Calculated properties

formula & symmetry & system & theory & remark & result & experiment \\
\hline
B$_{2}$NAs & P$\bar{6}$m2, #187 & - & rev-vdW-DF2 & doubtful & formation energy 0.61 eV per atom & - \\
B1 hafnium nitride & - & +1.2% equibiaxial strain in (111) & PBE & - & volume 11.7 Å³ per atom & unstrained HfN (Fm-3m): volume 11.53 Å³/atom (diffraction) \\
6H-silicon carbide & P6$_{3}$mc, #186 & +2% equibiaxial strain in (0001) & Tersoff (force field) & - & volume 10.7 Å³ per atom & unstrained SiC (6-layer polytype, P63mc): volume 10.36 Å³/atom (diffraction) \\
In3Al2Sb5 & C2 & on the lattice of Ga3Al2Sb5 & HSE06@PBE & - & computed band gap 1.52 eV & - \\
HfSiC2 & R3m & - & PET-OMat-S (machine-learned potential) & - & volume 13.4 Å³ per atom & - \\
YIn2N3 & C2/c & -1.5% biaxial strain in the (001) plane & r²SCAN & - & volume 13.1 Å³ per atom & - \\
Hf4ZnSi & I422 & +2% uniaxial strain along [110] & PBE & - & mean transverse strain -0.567 % & - \\
face-centered cubic cobalt & - & - & PBE & - & density 9.020 g/cm³; mean distance to the nearest neighbour 2.485 Å; lattice constant a 3.514 Å; mean distance from the Co site to its 12 nearest neighbours 2.485 Å & density 8.8 g/cm³ (fcc, 298 K), a = 3.544 Å (β, fcc, 298 K) \\
FeMnNiPt & P4/mmm, #123 & - & MACE-MPA-0 (machine-learned potential) & - & elastic constant C44 123.6 GPa; Poisson's ratio (Hill average) 0.294; longitudinal speed of sound in a polycrystal 5.196 km/s; transverse speed of sound in a polycrystal 2.807 km/s; elastic Debye temperature 394.2 K & - \\
wolframite-type scandium niobate & - & - & rSCAN & doubtful & hole mass (harmonic mean over directions) 3.044 m_e & - \\
CuPd$_{2}$AuSn$_{2}$ & P$\bar{3}$m1, #164 & P = 2.5 GPa & PET-OMat-S (machine-learned potential) & - & volume 17.3 Å³ per atom & - \\
rutile-type zirconia & P4$_{2}$/mnm, #136 & - & PBE & - & formation energy -3.42 eV per atom & ZrO2 (monoclinic, P21/c): formation enthalpy -3.8 eV/atom (298 K) \\
Zr$_{2}$InC MAX phase & P6$_{3}$/mmc, #194 & -3% equibiaxial strain in (0001) & MACE-MPA-0 (machine-learned potential) & - & energy relative to the unstrained cell 29.37 meV/atom; mean in-plane stress, positive in tension -8.781 GPa & - \\
Nb$_{4}$RuAlC$_{2}$ & P$\bar{3}$m1, #164 & +4.5% [0001]/[11$\bar{2}$0] shear strain & PBEsol & - & density of states within about 0.4 eV of the Fermi level 0.484 states/eV per atom & - \\
MoSSe & P$\bar{3}$m1, #164 & - & rev-vdW-DF2 & - & formation energy -0.85 eV per atom & - \\
ordered Sc$_{0.75}$Ga$_{0.25}$N & Pmmm, #47 & fixed Sc$_{3}$InN$_{4}$ cell & PBE & - & mean distance to the nearest neighbour 2.269 Å; mean distance from the Ga site to its 6 nearest neighbours 2.271 Å & - \\